Calculated properties

Ca2Mn3O8 (C2/m, No. 12), (110) surface
functional: DFT-r2SCAN
specific surface energy: 1.16 J/m2

In2SnBi2 (C2/m, No. 12)
functional: r2SCAN+rVV10
cell volume per atom: 29.1 Å3/atom

Li4CdIn3 (Im-3m, No. 229)
functional: r2SCAN+rVV10
shear modulus: 23 GPa
modulus of elasticity: 58 GPa

ordered Mg0.75Zn0.25O (Pm-3m, No. 221)
functional: r2SCAN+rVV10
enthalpy of formation: -2.67 eV atom⁻¹

Zr5Sb3S (P6_3/mcm, No. 193), (21-32) surface
functional: DFT-PBEsol
E_vac − E_F: 3.87 eV

Lu5In3 (P6_3/mcm, No. 193)
functional: DFT-r2SCAN
net magnetization: 0.00 Bohr magnetons per atom

Hf4CuN2 (Cmcm, No. 63), temperature: 300, grain: 20, mass of: N, mass: 56.0
functional: Boltzmann equation in the hybrid HSE06, with N's mass set to 56
remark: without scattering by electrons; metallic, and in good metals electrons carry most of the heat; the lattice part leaves out scattering by electrons, so may be too high
direction-averaged lattice thermal conductivity κ_lat at 300 K from the HSE06 phonon BTE with one element's atomic mass altered: 11.77 W m⁻¹ K⁻¹
lattice thermal conductivity along the most conductive direction at 300 K from the Boltzmann transport equation (HSE06, atomic mass of one element changed): 14.85 W m⁻¹ K⁻¹
lattice thermal conductivity along the least conductive direction at 300 K (BTE, HSE06, atomic mass of one element changed): 9.77 W m⁻¹ K⁻¹
κ_L,max/κ_L,min at 300 K (HSE06 phonon BTE, mass of one element altered): 1.52
directionally averaged lattice thermal conductivity of the isotopically pure crystal at 300 K from the Boltzmann transport equation using HSE06, with an altered atomic mass for one element: 11.89 W m⁻¹ K⁻¹
κ_lat(300 K) along the a axis from the BTE with HSE06 force constants and mass substitution on one element: 14.85 W m⁻¹ K⁻¹

MnFeAl2 (P4/mmm)
functional: DFT-r2SCAN
enthalpy of formation: -0.30 eV atom⁻¹

Sc3GeN2 (P2_1/m, No. 11), no spin
functional: DFT-r2SCAN
cell volume per atom: 15.1 Å3/atom

Ba2BiTaO6 (C2/m)
functional: DFT-r2SCAN
mass density: 8.01 g/cm3
formation energy with respect to competing phases: 10 meV per atom
atomisation energy per atom: 5.91 eV atom⁻¹

TlBrF (Pm, No. 6)
functional: DFT-r2SCAN
shear modulus: 7 GPa
modulus of elasticity: 18 GPa

TbZrB4 (P6/mmm, No. 191)
functional: DFT-r2SCAN
bulk modulus K: 203 GPa

Ba2YPaO6 (Fm-3m, No. 225)
functional: DFT-r2SCAN
net magnetization: 0.00 Bohr magnetons per atom

V4O7 (P-1, No. 2)
functional: Boltzmann equation in the hybrid HSE06
remark: without scattering by spins
anisotropy factor κ_lat(max)/κ_lat(min) at T = 300 K from the BTE with the HSE06 hybrid functional: 1.34
lowest directional lattice thermal conductivity at 300 K from the Boltzmann transport equation with HSE06: 10.34 W m⁻¹ K⁻¹
direction-averaged lattice thermal conductivity κ_lat at 300 K from the HSE06 phonon BTE: 12.06 W m⁻¹ K⁻¹

hexagonal ZnTe (P6_3mc, No. 186)
functional: DFT-HSE06
computed band-gap energy: 2.33 eV
experiment: ZnTe (P63mc): band gap 2.3 eV (nanostructure, micro-photoluminescence of single nanowires at room temperature)

BaAuO2 (C2/m)
functional: an optimally tuned hybrid with spin-orbit coupling
computed band-gap energy: 3.02 eV